Simulation summary

Compound & Symmetry & Case & observed & Functional & Result \\
\hline
cubic LiNi$_2$Sn & Fm$\bar{3}$m, cubic & - & volume = 13.25 Å³/atom (diffraction) & DFT (PBEsol) & volume 12.9 A^3/atom \\
tetragonal Al$_3$SbAs$_2$ & I$\bar{4}$m2, tetragonal & - & - & PBEsol+D3 & E$_{form}$ -0.31 eV atom⁻¹ \\
trigonal Nb$_4$Si$_2$CN & P$\bar{3}$m1, trigonal & lattice fixed to that of Nb$_4$Al$_2$CN & - & revPBE & DOS near E$_F$ (about ±0.2 eV) 0.544 states/eV per atom \\
tetragonal ordered Mg$_{0.5}$Zn$_{0.5}$O & P4/mmm, tetragonal & sheared by +4.5% between the [001] and [100] axes & - & DFT (PBEsol) & electron effective mass m* 0.24 m₀ \\
wurtzite aluminum nitride & P6$_3$mc, hexagonal & - & thermal conductivity = 180 W/(m K) (substrate ceramic), thermal conductivity = 285 W/(m K) (295 K), thermal conductivity = 180 W/(m K) (wurtzite, ceramic) & PET-MAD-S 1.6+D3(BJ) (machine-learned potential) & directionally averaged lattice thermal conductivity κ$_L$ at 300 K 296.6 W/m-K; 300 K lattice thermal conductivity (LTC) transverse to the c axis 297.8 W/m-K; lattice contribution to the c-axis thermal conductivity at 300 K 294.3 W/m-K; κ$_l$,avg (300 K, no isotope scattering) 297.0 W/m-K \\
cubic YC$_6$ & Pm$\bar{3}$m, cubic & - & - & DFT (LDA) & volume 8.6 A^3/atom \\
CaGe & Cmcm & - & - & PET-OMAD-S (machine-learned potential) & G$_{Hill}$ 34.94 GPa; Hill Young's modulus E$_H$ 84.17 GPa; Poisson's ratio (Voigt–Reuss–Hill average) 0.205; longitudinal wave speed c$_L$ in a polycrystal 4.910 km/s; polycrystalline shear wave velocity 2.992 km/s; θ$_D$ from the mean sound velocity 341.2 K \\
tetragonal lithium gallium oxide & I4$_1$/amd, tetragonal & - & LiGaO2 (Pna21): band gap = 5.2 eV & DFT (r2SCAN) & calculated direct band gap 4.528 eV \\
trigonal ordered Ga$_{0.25}$Al$_{0.75}$As & P3m1, trigonal & - & - & PET-OMat-S (machine-learned potential) & directionally averaged lattice thermal conductivity κ$_L$ at 300 K 36.64 W/m-K; 300 K lattice thermal conductivity (LTC) transverse to the c axis 40.74 W/m-K; lattice contribution to the c-axis thermal conductivity at 300 K 28.45 W/m-K; κ$_l$,avg (300 K, no isotope scattering) 36.94 W/m-K \\
tetragonal AlB$_2$N$_2$P & I$\bar{4}$m2, tetragonal & +2.4% biaxial strain parallel to (001), zero out-of-plane strain & - & DFT (LDA) & calculated energy band gap 1.03 eV \\
antifluorite sodium sulphide & Fm$\bar{3}$m, cubic & under 6 GPa pressure & - & hybrid DFT (HSE06) & calculated direct band gap 4.126 eV \\
tetragonal Hf$_2$TaNbC$_4$ & P4/mmm, tetragonal & - & - & DFT (PBEsol) & bulk elastic modulus 291 GPa \\
rock-salt RbI & Fm-3m & - & electron mass = 0.72 m_e (polaron mass, cyclotron resonance) & DFT (PBEsol) & electron effective mass m* 0.33 m₀ \\
B2 IrAl & - & - & - & DFT (PBEsol) & volume 13.4 A^3/atom \\
trigonal ordered Cd$_{0.5}$Hg$_{0.5}$S & P3m1, trigonal & under 2 GPa pressure & - & Stillinger-Weber (force field) & volume 24.3 A^3/atom \\
InAl2PAs2 & I-4m2 & +1.5% biaxial strain in the (001) plane & - & DFT (PBEsol) & ε$_⊥$ (normal to the (001) plane) -1.679 % \\
InAl2As3 & I-4m2 & on the lattice of GaAl2As3 & - & PBE+D3(BJ) & calculated energy band gap 1.31 eV \\
hexagonal titanium diboride & - & - & density = 4.45 g/cm³ (ceramic), a = 3.028, c = 3.228 Å & DFT (PBEsol) & ρ 4.589 g cm⁻³; mean distance to the closest neighbouring atom 1.949 Å; unit-cell edge length a 3.019 Å; c lattice constant 3.186 Å; mean distance d$_{avg}$ of the 12 nearest atoms from the Ti site 2.361 Å \\
tetragonal Rb$_3$TaO$_8$ & I$\bar{4}$2m, tetragonal & - & - & DFT (PBEsol) & G$_{Hill}$ 14.65 GPa; Hill Young's modulus E$_H$ 38.17 GPa; elastic modulus C$_{11}$ 76.12 GPa; elastic modulus C$_{12}$ 24.21 GPa; elastic modulus C$_{13}$ 15.29 GPa \\
face-centered cubic aluminum & - & under 10 GPa pressure & Al (Fm-3m) at ambient pressure: volume = 16.41 Å³/atom (diffraction) & PET-OMAD-S (machine-learned potential) & volume 14.7 A^3/atom \\
tetragonal ZrNbC$_2$ & P4/mmm, tetragonal & - & - & DFT (PBE) & volume 12.1 A^3/atom \\
cubic Rh$_3$Pt & Pm$\bar{3}$m, cubic & - & - & PET-OMAD-S (machine-learned potential) & volume 13.8 A^3/atom \\
hexagonal Ni$_3$CuIn$_2$ & P$\bar{6}$m2, hexagonal & lattice fixed to that of Ni$_3$AgIn$_2$ & - & DFT (r2SCAN) & DOS near E$_F$ (about ±0.2 eV) 0.569 states/eV per atom; polarization-averaged intraband plasma energy 4.088 eV; bare in-plane plasma frequency ω$_p$,ab 3.701 eV; intraband plasma energy for polarisation parallel to the c axis 4.769 eV; direction-averaged ρλ 13.54 10⁻¹⁶ Ω m²; product of resistivity and electron mean free path in the ab plane 15.41 10⁻¹⁶ Ω m² \\
zinc-blende ZnSe & F$\bar{4}$3m, cubic & (001) plane strained biaxially by +0.8% & unstrained ZnSe (zincblende, F-43m): band gap = 2.82 eV (direct) & HSE06@PBE & calculated energy band gap 2.29 eV \\